First-principles data

compound & space group & case & experimental value & theory & result \\
\hline
S$_{2}$Se$_{2}$TiZr & Pm & Cl atom occupying a S lattice site (next to 1 Ti and 2 Zr), sublattice concentration 1/8 & - & r²SCAN+D3(BJ) & a 5.966 angstrom; lattice parameter b 3.598 angstrom; lattice constant c 6.246 angstrom; average distance from the dopant site to its 3 nearest neighbors 2.665 angstrom; change in cell volume per atom 0.343 % \\
Fe$_{3}$Si & Fm$\bar{3}$m & - & a = 5.67 Å (gupeiite) & DFT (LDA) & a 5.469 angstrom \\
ZrNbO4 & P-4m2 & - & - & DFT-PBE & a 3.594 angstrom; lattice constant c 5.174 angstrom \\
IrPt$_{4}$ & I4/m & Ga atom occupying a Pt lattice site, dopant: Ga, 4.17% & - & DFT-PBE & a 6.238 angstrom; lattice constant c 3.943 angstrom; average distance from the dopant site to its 12 nearest neighbors 2.765 angstrom; change in cell volume per atom -0.215 % \\
CdCl2 & R-3m & - & a = 3.854 Å (CdCl2 type), density 4.047 g/cm³ (298 K, specific gravity) & r²SCAN+D3(BJ) & a 3.842 angstrom; lattice constant c 17.38 angstrom; density 4.112 g/cm^3; ⟨d$_{NN}$⟩ 2.642 angstrom; average layer spacing d$_{avg}$ 5.792 angstrom \\
MgSe & - & (11$\bar{2}$0) thin film, thickness ≈ 8 Å & - & DFT (r2SCAN) & a 6.813 angstrom; lattice parameter b 7.313 angstrom; ⟨d$_{NN}$⟩ 2.514 angstrom; geometric thickness (center to center of the outermost atoms) 6.628 angstrom \\
In2GaAlN4 & I-4 & Hg substituting for Ga, 1 in 4 & - & DFT (r2SCAN) & a 4.757 angstrom; lattice constant c 9.471 angstrom; average distance from the dopant site to its 4 nearest neighbors 2.247 angstrom; change in cell volume per atom 2.669 % \\
rhombohedral LaOF & R-3m & - & a = 4.051, c = 20.038 Å (γ); LaOF (phase not stated): density 6.02 g/cm³ & DFT-PBEsol & a 4.016 angstrom; lattice constant c 20.07 angstrom; density 6.180 g/cm^3; ⟨d$_{NN}$⟩ 2.443 angstrom; shortest nearest-neighbor distance 2.385 angstrom \\
WMo3S6Se2 & Cm & - & - & r²SCAN+D3(BJ) & a 25.69 angstrom; lattice parameter b 3.201 angstrom; lattice constant c 5.542 angstrom \\
HgS$_{2}$Zn & P3m1 & Li atom occupying a Hg lattice site, sublattice concentration 1/9 & - & DFT-PBEsol & a 3.908 angstrom; lattice constant c 6.582 angstrom; average distance from the dopant site to its 4 nearest neighbors 2.367 angstrom; change in cell volume per atom -1.925 % \\
Cl$_{3}$RbV & P6$_{3}$/mmc & - & a = 7.051, c = 5.985 Å (diffraction) & DFT-PBE & a 7.143 angstrom; lattice constant c 6.241 angstrom \\
Hg$_{2}$Se$_{5}$TeZn$_{4}$ & P3m1 & Tl atom occupying a Hg lattice site (next to 4 Se), dopant: Tl, 16.7% & - & DFT (r2SCAN) & a 4.150 angstrom; lattice constant c 20.98 angstrom; average distance from the dopant site to its 4 nearest neighbors 2.811 angstrom; change in cell volume per atom 0.985 % \\
Cu$_{2}$O$_{4}$S & Fddd & - & a = 4.748 Å (diffraction, on the paper's own axes) & r²SCAN+D3(BJ) & a 4.318 angstrom; lattice parameter b 10.90 angstrom; lattice constant c 14.50 angstrom \\
Al$_{2}$As$_{3}$In & P3m1 & Mg atom occupying an Al lattice site (site 1 of 2), -1% biaxial strain in the (0001) plane (cubic {111}), 1 in 8 substituted & - & DFT-PBEsol & a 4.069 angstrom; lattice constant c 10.23 angstrom; average distance from the dopant site to its 4 nearest neighbors 2.548 angstrom; change in cell volume per atom 1.136 % \\
Al$_{3}$C$_{3}$Sc & P6$_{3}$/mmc & Pb atom occupying an Al lattice site (4-fold site), sublattice concentration 1/24 & - & DFT-PBE & a 3.376 angstrom; lattice constant c 16.91 angstrom; average distance from the dopant site to its 4 nearest neighbors 2.249 angstrom; change in cell volume per atom 1.643 % \\
Al$_{4}$IrNiPt$_{2}$ & Pmm2 & - & - & DFT-PBEsol & a 2.961 angstrom; lattice parameter b 4.270 angstrom; lattice constant c 8.548 angstrom \\
K$_{2}$NbO$_{6}$Ta & Fm$\bar{3}$m & - & - & DFT (r2SCAN) & a 7.993 angstrom \\
Al$_{2}$GaN$_{3}$ & P3m1 & Si atom occupying an Al lattice site (site 2 of 2), sublattice concentration 1/8 & - & DFT-PBEsol & a 3.113 angstrom; lattice constant c 7.624 angstrom; average distance from the dopant site to its 4 nearest neighbors 1.799 angstrom; change in cell volume per atom -1.024 % \\
WMoO6 & Pm & under +3% of biaxial strain in the (001) plane (on the ordered crystal's own axes) & - & rVV10 & a 3.992 angstrom; lattice parameter b 3.858 angstrom; lattice constant c 7.017 angstrom \\
Ba$_{2}$CoH$_{6}$O$_{6}$ & P2$_{1}$/c & - & a = 6.085 Å (298 K, diffraction, on the paper's own axes) & DFT-PBE & a 5.973 angstrom; lattice parameter b 6.509 angstrom; lattice constant c 10.30 angstrom \\
As$_{5}$Ga$_{2}$In$_{3}$ & Cm & - & - & DFT-PBE & a 14.07 angstrom; lattice parameter b 4.248 angstrom; lattice constant c 10.42 angstrom; density 5.250 g/cm^3; ⟨d$_{NN}$⟩ 2.565 angstrom; lattice parameter β (conventional cell) 119.3 ° \\
In$_{2}$PSb & R3m & - & - & DFT-PBEsol & a 4.379 angstrom; lattice constant c 21.58 angstrom \\
As$_{5}$Ga$_{3}$In$_{3}$P & R3 & Pb atom occupying an In lattice site (site 3 of 3), sublattice concentration 1/12 & - & DFT-PBEsol & a 7.153 angstrom; lattice constant c 20.43 angstrom; average distance from the dopant site to its 4 nearest neighbors 2.701 angstrom; change in cell volume per atom 0.881 % \\
K$_{3}$NbO$_{9}$Ta$_{2}$ & P4/mmm & - & - & DFT-PBEsol & a 3.989 angstrom; lattice constant c 11.97 angstrom \\
InSb$_{3}$Te$_{6}$ & Cm & - & - & PBE+D3(BJ) & a 19.96 angstrom; lattice parameter b 4.281 angstrom; lattice constant c 7.348 angstrom; density 6.649 g/cm^3; ⟨d$_{NN}$⟩ 2.999 angstrom; lattice parameter β (conventional cell) 97.67 ° \\
NbSe$_{4}$W & P$\bar{3}$m1 & Ta atom occupying a W lattice site, sublattice concentration 1/6 & - & r²SCAN+rVV10 & a 3.394 angstrom; lattice constant c 26.05 angstrom; average distance from the dopant site to its 6 nearest neighbors 2.585 angstrom; change in cell volume per atom 0.712 % \\
Cd$_{4}$SeTe$_{3}$ & P3m1 & Bi atom occupying a Te lattice site (site 1 of 3), sublattice concentration 1/12 & - & DFT-PBE & a 4.601 angstrom; lattice constant c 15.22 angstrom; average distance from the dopant site to its 4 nearest neighbors 2.886 angstrom; change in cell volume per atom 0.381 % \\
Mo$_{2}$O$_{8}$ScTl & P$\bar{3}$m1 & P atom occupying an O lattice site (1-fold site), dopant: P, 4.17% & - & DFT-PBEsol & a 5.809 angstrom; lattice constant c 7.431 angstrom; mean shortest interatomic distance from the doping site 2.298 angstrom; change in cell volume per atom 1.147 % \\
Ge$_{3}$N$_{8}$Sn$_{3}$ & P$\bar{6}$ & O atom occupying a N lattice site (next to 1 Ge and 2 Sn), sublattice concentration 1/16 & - & DFT (r2SCAN) & a 8.494 angstrom; lattice constant c 3.249 angstrom; average distance from the dopant site to its 3 nearest neighbors 2.012 angstrom; change in cell volume per atom 1.327 % \\
GaInS$_{2}$ & R3m & - & - & PBE+D3(BJ) & a 3.723 angstrom; lattice constant c 23.63 angstrom \\
Ga2TeSe & R3m & Bi substituting for Te, under -1% of biaxial strain in the (0001) plane (on the ordered crystal's own axes), 1 in 7 & - & PBE+D3(BJ) & a 3.899 angstrom; lattice constant c 24.40 angstrom; average distance from the dopant site to its 3 nearest neighbors 2.691 angstrom; change in cell volume per atom -0.380 % \\
LaOPZn & P4/nmm & Al atom occupying a Zn lattice site, -2.4% biaxial strain in the (001) plane (indexed on the ordered cell), 1 in 8 & - & DFT-PBE & a 3.948 angstrom; lattice constant c 9.085 angstrom; average distance from the dopant site to its 8 nearest neighbors 2.626 angstrom; change in cell volume per atom -0.529 % \\